Q: What does r2SCAN, harmonic give for Sc5O5N (C2/m)?
A: The lowest Γ-point optical phonon frequency (r2SCAN, negative if imaginary) is 187 1/cm, the highest Γ-point phonon frequency without LO-TO splitting (r2SCAN) is 573 1/cm, the lowest r2SCAN vibrational frequency among modes that double the unit cell (negative for an imaginary mode) is 109 1/cm, the frequency of the most unstable phonon mode from r2SCAN (negative, or 0 if all modes are stable) is 0 1/cm, the r²SCAN maximum phonon frequency ω_max is 582 1/cm and the r²SCAN mean phonon frequency is 356 1/cm.

Task: estimate the r2SCAN, harmonic result for rhombohedral ordered MgSe0.5S0.5 (R-3m).
Answer: lowest Γ-point optical phonon frequency (r2SCAN, negative if imaginary) 137 1/cm, highest Γ-point phonon frequency without LO-TO splitting (r2SCAN) 349 1/cm, lowest r2SCAN vibrational frequency among modes that double the unit cell (negative for an imaginary mode) 79 1/cm, frequency of the most unstable phonon mode from r2SCAN (negative, or 0 if all modes are stable) 0 1/cm, r²SCAN maximum phonon frequency ω_max 374 1/cm and r²SCAN mean phonon frequency 195 1/cm

Q: What does harmonic phonons (r2SCAN, with PBEsol+U's Born charges) give for tetragonal NiNbO4 (I41md)?
A: The lowest Γ-point optical phonon frequency (r2SCAN, negative if imaginary) is 90 1/cm, the highest Γ-point phonon frequency without LO-TO splitting (r2SCAN) is 811 1/cm, the lowest r2SCAN vibrational frequency among modes that double the unit cell (negative for an imaginary mode) is 43 1/cm, the frequency of the most unstable phonon mode from r2SCAN (negative, or 0 if all modes are stable) is 0 1/cm, the r²SCAN maximum phonon frequency ω_max is 811 1/cm and the r²SCAN mean phonon frequency is 371 1/cm.

Q: What does r2SCAN+rVV10, harmonic give for LaNi2GeSb (P4/nmm)?
A: The lowest Γ-point optical phonon frequency (r2SCAN, negative if imaginary) is 40 1/cm, the highest Γ-point phonon frequency without LO-TO splitting (r2SCAN) is 248 1/cm, the lowest r2SCAN vibrational frequency among modes that double the unit cell (negative for an imaginary mode) is 14 1/cm, the frequency of the most unstable phonon mode from r2SCAN (negative, or 0 if all modes are stable) is 0 1/cm, the r²SCAN maximum phonon frequency ω_max is 248 1/cm and the r²SCAN mean phonon frequency is 152 1/cm.

Q: What does r2SCAN, harmonic give for Sr2Cd6In (P-3m1) (element: Sr)?
A: The lowest Γ-point optical phonon frequency (r2SCAN, negative if imaginary) is 53 1/cm, the highest Γ-point phonon frequency without LO-TO splitting (r2SCAN) is 137 1/cm, the lowest r2SCAN vibrational frequency among modes that double the unit cell (negative for an imaginary mode) is 7 1/cm and the r²SCAN maximum phonon frequency ω_max is 141 1/cm.

Task: estimate the r2SCAN, harmonic result for α-SnWO4.
Answer: lowest Γ-point optical phonon frequency (r2SCAN, negative if imaginary) -10 1/cm, highest Γ-point phonon frequency without LO-TO splitting (r2SCAN) 974 1/cm, lowest r2SCAN vibrational frequency among modes that double the unit cell (negative for an imaginary mode) 25 1/cm, frequency of the most unstable phonon mode from r2SCAN (negative, or 0 if all modes are stable) -10 1/cm and r²SCAN maximum phonon frequency ω_max 974 1/cm
As measured, it has a highest zone-centre phonon of 778 cm⁻¹ (powder, micro-Raman spectroscopy).

Q: What does r2SCAN+rVV10, harmonic give for rhombohedral La5SbTe4 (R-3m) (element: Te)?
A: The lowest Γ-point optical phonon frequency (r2SCAN, negative if imaginary) is 47 1/cm, the highest Γ-point phonon frequency without LO-TO splitting (r2SCAN) is 152 1/cm, the lowest r2SCAN vibrational frequency among modes that double the unit cell (negative for an imaginary mode) is 24 1/cm, the frequency of the most unstable phonon mode from r2SCAN (negative, or 0 if all modes are stable) is 0 1/cm, the r²SCAN maximum phonon frequency ω_max is 152 1/cm and the r²SCAN mean phonon frequency is 102 1/cm.

Task: estimate the r2SCAN, harmonic result for hexagonal Ca2Pd6P3 (P-62m).
Answer: lowest Γ-point optical phonon frequency (r2SCAN, negative if imaginary) 87 1/cm, highest Γ-point phonon frequency without LO-TO splitting (r2SCAN) 335 1/cm, lowest r2SCAN vibrational frequency among modes that double the unit cell (negative for an imaginary mode) 56 1/cm, frequency of the most unstable phonon mode from r2SCAN (negative, or 0 if all modes are stable) 0 1/cm, r²SCAN maximum phonon frequency ω_max 350 1/cm and r²SCAN mean phonon frequency 179 1/cm

Q: What does r2SCAN+rVV10, harmonic give for In3Se2 (R-3m)?
A: The lowest Γ-point optical phonon frequency (r2SCAN, negative if imaginary) is 57 1/cm, the highest Γ-point phonon frequency without LO-TO splitting (r2SCAN) is 148 1/cm, the lowest r2SCAN vibrational frequency among modes that double the unit cell (negative for an imaginary mode) is 31 1/cm, the frequency of the most unstable phonon mode from r2SCAN (negative, or 0 if all modes are stable) is 0 1/cm, the r²SCAN maximum phonon frequency ω_max is 150 1/cm and the r²SCAN mean phonon frequency is 92 1/cm.

Task: estimate the r2SCAN, harmonic result for rhombohedral Ca2In3Sn3 (R-3m).
Answer: lowest Γ-point optical phonon frequency (r2SCAN, negative if imaginary) 17 1/cm, highest Γ-point phonon frequency without LO-TO splitting (r2SCAN) 189 1/cm, lowest r2SCAN vibrational frequency among modes that double the unit cell (negative for an imaginary mode) 38 1/cm, frequency of the most unstable phonon mode from r2SCAN (negative, or 0 if all modes are stable) 0 1/cm, r²SCAN maximum phonon frequency ω_max 189 1/cm and r²SCAN mean phonon frequency 95 1/cm

Task: estimate the r2SCAN, harmonic result for CaCoC (P42/mmc).
Answer: lowest Γ-point optical phonon frequency (r2SCAN, negative if imaginary) 122 1/cm, highest Γ-point phonon frequency without LO-TO splitting (r2SCAN) 763 1/cm, lowest r2SCAN vibrational frequency among modes that double the unit cell (negative for an imaginary mode) 66 1/cm, frequency of the most unstable phonon mode from r2SCAN (negative, or 0 if all modes are stable) 0 1/cm, r²SCAN maximum phonon frequency ω_max 838 1/cm and r²SCAN mean phonon frequency 312 1/cm

Q: What does r2SCAN+rVV10, harmonic give for orthorhombic BiSc3Te2 (Immm)?
A: The lowest Γ-point optical phonon frequency (r2SCAN, negative if imaginary) is 48 1/cm, the highest Γ-point phonon frequency without LO-TO splitting (r2SCAN) is 212 1/cm, the lowest r2SCAN vibrational frequency among modes that double the unit cell (negative for an imaginary mode) is 35 1/cm, the frequency of the most unstable phonon mode from r2SCAN (negative, or 0 if all modes are stable) is 0 1/cm, the r²SCAN maximum phonon frequency ω_max is 216 1/cm and the r²SCAN mean phonon frequency is 129 1/cm.

Q: What does r2SCAN, harmonic give for AlSb(BO3)2 (R-3)?
A: The lowest Γ-point optical phonon frequency (r2SCAN, negative if imaginary) is 122 1/cm, the highest Γ-point phonon frequency without LO-TO splitting (r2SCAN) is 1261 1/cm, the lowest r2SCAN vibrational frequency among modes that double the unit cell (negative for an imaginary mode) is -21 1/cm, the frequency of the most unstable phonon mode from r2SCAN (negative, or 0 if all modes are stable) is -21 1/cm and the r²SCAN maximum phonon frequency ω_max is 1384 1/cm.

Task: estimate the harmonic phonons (r2SCAN, with PBEsol+U's Born charges) result for weberite-type Na2MgCrF7.
Answer: lowest Γ-point optical phonon frequency (r2SCAN, negative if imaginary) -10 1/cm, highest Γ-point phonon frequency without LO-TO splitting (r2SCAN) 601 1/cm, lowest r2SCAN vibrational frequency among modes that double the unit cell (negative for an imaginary mode) -41 1/cm, frequency of the most unstable phonon mode from r2SCAN (negative, or 0 if all modes are stable) -41 1/cm and r²SCAN maximum phonon frequency ω_max 657 1/cm

Task: estimate the r2SCAN, harmonic result for monoclinic Tl4Si5O12 (C2/c).
Answer: lowest Γ-point optical phonon frequency (r2SCAN, negative if imaginary) -10 1/cm, highest Γ-point phonon frequency without LO-TO splitting (r2SCAN) 1179 1/cm, lowest r2SCAN vibrational frequency among modes that double the unit cell (negative for an imaginary mode) -12 1/cm and r²SCAN maximum phonon frequency ω_max 1190 1/cm

Q: What does r2SCAN+rVV10, harmonic give for MgZn2S3 (Cmc21)?
A: The lowest Γ-point optical phonon frequency (r2SCAN, negative if imaginary) is 73 1/cm, the highest Γ-point phonon frequency without LO-TO splitting (r2SCAN) is 359 1/cm, the lowest r2SCAN vibrational frequency among modes that double the unit cell (negative for an imaginary mode) is 57 1/cm, the frequency of the most unstable phonon mode from r2SCAN (negative, or 0 if all modes are stable) is 0 1/cm, the r²SCAN maximum phonon frequency ω_max is 398 1/cm and the r²SCAN mean phonon frequency is 226 1/cm.

Q: What does r2SCAN, harmonic give for cubic Zr3Sn (Pm-3m)?
A: The lowest Γ-point optical phonon frequency (r2SCAN, negative if imaginary) is 147 1/cm, the highest Γ-point phonon frequency without LO-TO splitting (r2SCAN) is 181 1/cm, the lowest r2SCAN vibrational frequency among modes that double the unit cell (negative for an imaginary mode) is 54 1/cm, the frequency of the most unstable phonon mode from r2SCAN (negative, or 0 if all modes are stable) is 0 1/cm, the r²SCAN maximum phonon frequency ω_max is 199 1/cm and the r²SCAN mean phonon frequency is 129 1/cm.

Task: estimate the r2SCAN+rVV10, harmonic result for hexagonal Ti2Ge (P-62m).
Answer: lowest Γ-point optical phonon frequency (r2SCAN, negative if imaginary) 124 1/cm, highest Γ-point phonon frequency without LO-TO splitting (r2SCAN) 338 1/cm, lowest r2SCAN vibrational frequency among modes that double the unit cell (negative for an imaginary mode) 93 1/cm, frequency of the most unstable phonon mode from r2SCAN (negative, or 0 if all modes are stable) 0 1/cm, r²SCAN maximum phonon frequency ω_max 373 1/cm and r²SCAN mean phonon frequency 223 1/cm

Task: estimate the r2SCAN, harmonic result for monoclinic Ti5O (C2/c).
Answer: lowest Γ-point optical phonon frequency (r2SCAN, negative if imaginary) 113 1/cm, highest Γ-point phonon frequency without LO-TO splitting (r2SCAN) 544 1/cm, lowest r2SCAN vibrational frequency among modes that double the unit cell (negative for an imaginary mode) 78 1/cm, frequency of the most unstable phonon mode from r2SCAN (negative, or 0 if all modes are stable) 0 1/cm, r²SCAN maximum phonon frequency ω_max 544 1/cm and r²SCAN mean phonon frequency 264 1/cm

Task: estimate the r2SCAN+rVV10, harmonic result for tetragonal ordered Mg0.2Cd0.8Te (I-4) (element: Te).
Answer: lowest Γ-point optical phonon frequency (r2SCAN, negative if imaginary) 40 1/cm, highest Γ-point phonon frequency without LO-TO splitting (r2SCAN) 249 1/cm, lowest r2SCAN vibrational frequency among modes that double the unit cell (negative for an imaginary mode) 27 1/cm, frequency of the most unstable phonon mode from r2SCAN (negative, or 0 if all modes are stable) 0 1/cm, r²SCAN maximum phonon frequency ω_max 258 1/cm and r²SCAN mean phonon frequency 113 1/cm

Q: What does r2SCAN, harmonic give for trigonal LaScTeO6 (P-31c)?
A: The lowest Γ-point optical phonon frequency (r2SCAN, negative if imaginary) is 91 1/cm, the highest Γ-point phonon frequency without LO-TO splitting (r2SCAN) is 720 1/cm, the lowest r2SCAN vibrational frequency among modes that double the unit cell (negative for an imaginary mode) is 19 1/cm, the frequency of the most unstable phonon mode from r2SCAN (negative, or 0 if all modes are stable) is 0 1/cm, the r²SCAN maximum phonon frequency ω_max is 726 1/cm and the r²SCAN mean phonon frequency is 365 1/cm.

Task: estimate the r2SCAN, harmonic result for monoclinic ScAsS (P21/m).
Answer: lowest Γ-point optical phonon frequency (r2SCAN, negative if imaginary) 94 1/cm, highest Γ-point phonon frequency without LO-TO splitting (r2SCAN) 282 1/cm, lowest r2SCAN vibrational frequency among modes that double the unit cell (negative for an imaginary mode) 55 1/cm, frequency of the most unstable phonon mode from r2SCAN (negative, or 0 if all modes are stable) 0 1/cm, r²SCAN maximum phonon frequency ω_max 327 1/cm and r²SCAN mean phonon frequency 198 1/cm

Q: What does r2SCAN, harmonic give for pyrochlore In2Ge2O7?
A: The lowest Γ-point optical phonon frequency (r2SCAN, negative if imaginary) is 52 1/cm, the highest Γ-point phonon frequency without LO-TO splitting (r2SCAN) is 818 1/cm, the lowest r2SCAN vibrational frequency among modes that double the unit cell (negative for an imaginary mode) is 49 1/cm, the frequency of the most unstable phonon mode from r2SCAN (negative, or 0 if all modes are stable) is 0 1/cm, the r²SCAN maximum phonon frequency ω_max is 845 1/cm and the r²SCAN mean phonon frequency is 385 1/cm.

Q: What does r2SCAN, harmonic give for orthorhombic TlBaVO4 (Pnma)?
A: The lowest Γ-point optical phonon frequency (r2SCAN, negative if imaginary) is -21 1/cm, the highest Γ-point phonon frequency without LO-TO splitting (r2SCAN) is 861 1/cm, the lowest r2SCAN vibrational frequency among modes that double the unit cell (negative for an imaginary mode) is -9 1/cm, the frequency of the most unstable phonon mode from r2SCAN (negative, or 0 if all modes are stable) is -21 1/cm and the r²SCAN maximum phonon frequency ω_max is 879 1/cm.

Task: estimate the r2SCAN, harmonic result for tetragonal BeZnSi2P4 (I-4).
Answer: lowest Γ-point optical phonon frequency (r2SCAN, negative if imaginary) 142 1/cm, highest Γ-point phonon frequency without LO-TO splitting (r2SCAN) 558 1/cm, lowest r2SCAN vibrational frequency among modes that double the unit cell (negative for an imaginary mode) 98 1/cm, frequency of the most unstable phonon mode from r2SCAN (negative, or 0 if all modes are stable) 0 1/cm, r²SCAN maximum phonon frequency ω_max 575 1/cm and r²SCAN mean phonon frequency 332 1/cm

Task: estimate the r2SCAN, harmonic result for monoclinic HfTi2O (C2/c).
Answer: lowest Γ-point optical phonon frequency (r2SCAN, negative if imaginary) 79 1/cm, highest Γ-point phonon frequency without LO-TO splitting (r2SCAN) 486 1/cm, lowest r2SCAN vibrational frequency among modes that double the unit cell (negative for an imaginary mode) 55 1/cm, frequency of the most unstable phonon mode from r2SCAN (negative, or 0 if all modes are stable) 0 1/cm, r²SCAN maximum phonon frequency ω_max 486 1/cm and r²SCAN mean phonon frequency 256 1/cm

Task: estimate the r2SCAN, harmonic result for tetragonal LaAgOS (P4/nmm) (element: Ag).
Answer: lowest Γ-point optical phonon frequency (r2SCAN, negative if imaginary) 35 1/cm, highest Γ-point phonon frequency without LO-TO splitting (r2SCAN) 461 1/cm, lowest r2SCAN vibrational frequency among modes that double the unit cell (negative for an imaginary mode) 12 1/cm, frequency of the most unstable phonon mode from r2SCAN (negative, or 0 if all modes are stable) 0 1/cm, r²SCAN maximum phonon frequency ω_max 539 1/cm and r²SCAN mean phonon frequency 193 1/cm

Q: What does r2SCAN, harmonic give for tetragonal In2SnTe (I-42d)?
A: The lowest Γ-point optical phonon frequency (r2SCAN, negative if imaginary) is 36 1/cm, the highest Γ-point phonon frequency without LO-TO splitting (r2SCAN) is 195 1/cm, the lowest r2SCAN vibrational frequency among modes that double the unit cell (negative for an imaginary mode) is 28 1/cm, the frequency of the most unstable phonon mode from r2SCAN (negative, or 0 if all modes are stable) is 0 1/cm, the r²SCAN maximum phonon frequency ω_max is 195 1/cm and the r²SCAN mean phonon frequency is 105 1/cm.

Q: What does r2SCAN, harmonic give for YBiO4 (P2/c)?
A: The lowest Γ-point optical phonon frequency (r2SCAN, negative if imaginary) is 85 1/cm, the highest Γ-point phonon frequency without LO-TO splitting (r2SCAN) is 635 1/cm, the lowest r2SCAN vibrational frequency among modes that double the unit cell (negative for an imaginary mode) is 45 1/cm, the frequency of the most unstable phonon mode from r2SCAN (negative, or 0 if all modes are stable) is 0 1/cm, the r²SCAN maximum phonon frequency ω_max is 662 1/cm and the r²SCAN mean phonon frequency is 326 1/cm.

Task: estimate the r2SCAN+rVV10, harmonic result for trigonal RbK2TbV2O8 (P-3m1) (at: A).
Answer: lowest Γ-point optical phonon frequency (r2SCAN, negative if imaginary) 44 1/cm, highest Γ-point phonon frequency without LO-TO splitting (r2SCAN) 961 1/cm, lowest r2SCAN vibrational frequency among modes that double the unit cell (negative for an imaginary mode) -32 1/cm, frequency of the most unstable phonon mode from r2SCAN (negative, or 0 if all modes are stable) -32 1/cm, r²SCAN maximum phonon frequency ω_max 1002 1/cm and lowest phonon at A (negative if imaginary) by r2SCAN -32 cm⁻¹

Task: estimate the harmonic phonons (r2SCAN+rVV10, with PBEsol's Born charges) result for monoclinic BaGdCl5 (C2/c).
Answer: lowest Γ-point optical phonon frequency (r2SCAN, negative if imaginary) 29 1/cm, highest Γ-point phonon frequency without LO-TO splitting (r2SCAN) 267 1/cm, lowest r2SCAN vibrational frequency among modes that double the unit cell (negative for an imaginary mode) 16 1/cm, frequency of the most unstable phonon mode from r2SCAN (negative, or 0 if all modes are stable) 0 1/cm, r²SCAN maximum phonon frequency ω_max 286 1/cm and r²SCAN mean phonon frequency 147 1/cm

Q: What does r2SCAN, harmonic give for KVO3 (Pbcm)?
A: The lowest Γ-point optical phonon frequency (r2SCAN, negative if imaginary) is 42 1/cm, the highest Γ-point phonon frequency without LO-TO splitting (r2SCAN) is 1001 1/cm, the lowest r2SCAN vibrational frequency among modes that double the unit cell (negative for an imaginary mode) is 22 1/cm, the frequency of the most unstable phonon mode from r2SCAN (negative, or 0 if all modes are stable) is 0 1/cm, the r²SCAN maximum phonon frequency ω_max is 1018 1/cm and the r²SCAN mean phonon frequency is 354 1/cm.